Computed values

[HSE06] K2CaBr4 in C2/m, monoclinic: theoretical band gap = 5.4 eV
[B1WC] SrNb2O6 in P-31m, trigonal: theoretical band gap = 5.3 eV; vs expt.: SrNb2O6 (P21/c): band gap 4.18 eV (powder, UV-vis diffuse reflectance absorption edge)
[HSE06] LiFeAl2O6 in C2/m, (010) surface, 4.2 Å film (remark: not the ground state): theoretical band gap = 2.4 eV
[HSE12s] AgSnCl3 in R-3, (0001) surface, 12.0 Å film: theoretical band gap = 4.0 eV
[HSEsol] Cd2Hg2STe3 in R3m, rhombohedral, (11-20) facet, 9.0 Å thin film: theoretical band gap = 1.6 eV
[r²SCAN] ZnTe in Pmmn, orthorhombic: theoretical band gap = 1.7 eV; vs expt.: ZnTe (F-43m): band gap 2.26 eV (bulk)
[rev-vdW-DF2] PbSn2Se2Te in P3m1, trigonal, (11-20) facet, 4.3 Å thin film: theoretical band gap = 1.1 eV
[r2SCAN+SOC] Ag2CdGeSe3Te in Cm, monoclinic (remark: doubtful: the gap is so narrow that the bands may be crossed or inverted): theoretical band gap = 0.1 eV
[HSE06] CoPS in P21/c, monoclinic, (010) facet, 5.3 Å thin film: theoretical band gap = 1.1 eV; vs expt.: bulk CoPS (pyrite-type derivative, tetragonal): band gap 0.4 eV (298 K)
[HSE06] Au3In2Bi2 in C2/m, monoclinic, (110) facet, 12.2 Å thin film: theoretical band gap = 0.0 eV
[HISS] MnGe in P6/mmm, (10-10) surface, 11.6 Å film: theoretical band gap = 0.0 eV; vs expt.: bulk MnGe (P213): band gap 0 eV (a metal, no gap)
[HSE06] AuCu5Sn6 in P-31m, trigonal, (11-20) facet, 3.6 Å thin film: theoretical band gap = 0.0 eV
[LDA] GaSb, (100)-oriented slab, ~14 Å thick, outermost Sb replaced by Bi: theoretical band gap = 0.0 eV
[HSEsol] Zr4N, (110)-oriented slab, ~11 Å thick, outermost Zr replaced by Ti: theoretical band gap = 0.0 eV
[r²SCAN] Co3Ga in I4/mmm, tetragonal: theoretical band gap = 0.0 eV
[HSE06] SrTaF7 in P21/m, monoclinic: theoretical band gap = 8.0 eV
[LDA] Mg2Pd4Pt2B in I4/mmm, tetragonal: theoretical band gap = 0.0 eV
[HSE12] Bi2SSe2 in Pnma: theoretical band gap = 1.9 eV
[r²SCAN] Mg8Pt2Ni in C2/m, monoclinic, (110) facet, 12.8 Å thin film: theoretical band gap = 0.0 eV
[r2SCAN+D3(BJ)] Zn3Ga5 in R-3m: theoretical band gap = 0.0 eV
[rev-vdW-DF2] ZrTiPdIn in P4mm: theoretical band gap = 0.0 eV
[HISS] LaPbSbO6 in P312, trigonal, (11-20) facet, 8.2 Å thin film: theoretical band gap = 3.8 eV
[optB88-vdW] Nb5Tl in Cmmm: theoretical band gap = 0.0 eV
[SOGGA] V2Pt3Zn in P4/mmm, tetragonal: theoretical band gap = 0.0 eV